orthorhombic CaO₆Ru₂Sr in Amm2, #38 was studied in DFT-PBEsol, where its net magnetization equals 0.01 μB/atom. Within DFT-PBE, rhombohedral Co₃Fe₄ in R3, #146 (at a pressure of 10 GPa) is found to have a net magnetization of 2.07 μB/atom. tetrataenite (FeNi) (uniaxial strain ∥ [100]: +1.5%) was studied in TPSS, where its net magnetization equals 1.61 μB/atom. Experimentally, unstrained Fe0.5Ni0.5 (alloy, Fm-3m) has a saturation moment per atom of 1.69 μB (experimental value quoted from Swartzendruber et al.). Within revPBE, cubic O₄Rh₃ in Fd3̄m, #227 is found to have a net magnetization of 0.00 μB/atom. Within DFT (LDA), hexagonal InTe₄V in P6̄m2, #187 (FM spin arrangement) is found to have a net magnetization of 0.00 μB/atom. Within optB88-vdW, fcc nickel is found to have a net magnetization of 0.61 μB/atom. Measurements on it find a saturation moment per atom of 0.6 μB (fcc). rhombohedral InLa₂O₆Ti in R3̄, #148 was studied in DFT (LDA), where its net magnetization equals 0.10 μB/atom. orthorhombic CoCuRuTa in Pmmm, #47 (at a pressure of 7.5 GPa) was studied in DFT-PBE, where its net magnetization equals 0.16 μB/atom. Within PBE0, Mn2SnTiO6 in R3 is found to have a net magnetization of 0.00 μB/atom. monoclinic I₃MnO₉ in P2₁, #4 was studied in DFT-r2SCAN, where its net magnetization equals 0.31 μB/atom. trigonal CrHfN₃Zr in P3m1, #156 was studied in BLYP, where its net magnetization equals 0.00 μB/atom. MnTiN2 in P63/mmc was studied in DFT-PBEsol (remark: not the ground state), where its net magnetization equals 0.56 μB/atom. Gd2Ru3Rh2B4 in Pbam was studied in PBE+U, where its net magnetization equals 1.27 μB/atom. cubic CoF₆Ti in Fm3̄m, #225 (-3% (001) biaxial strain) was studied in AM05 (remark: not the ground state), where its net magnetization equals 0.38 μB/atom. Within DFT-PBE, rhombohedral FeS₃Sb in R3c, #161 is found to have a net magnetization of 0.00 μB/atom. Within DFT-PBEsol, orthorhombic FeMnNi₉Pt in Amm2, #38 (uniaxial strain ∥ [100]: +3%) is found to have a net magnetization of 1.00 μB/atom.